We ran r2SCAN+rVV10 on the (211) surface of WTc2Si [Fm-3m, cubic] and found that its surface energy γ is 3.32 J/m^2.
When CuRh3Te6 [R-3] is calculated with DFT-r2SCAN, the heat of formation is -0.38 eV/atom.
When Cs2SnO2 [P21/c, monoclinic] is calculated with r2SCAN+rVV10, the volume per atom is 26.5 A^3/atom.
We ran DD-r2SCANH with spin-orbit coupling on BaBiO2Cl [Cmcm, orthorhombic] and found that its computed band gap is 5.10 eV. When it is measured, the band gap is 3.71 eV (powder, UV-vis diffuse reflectance).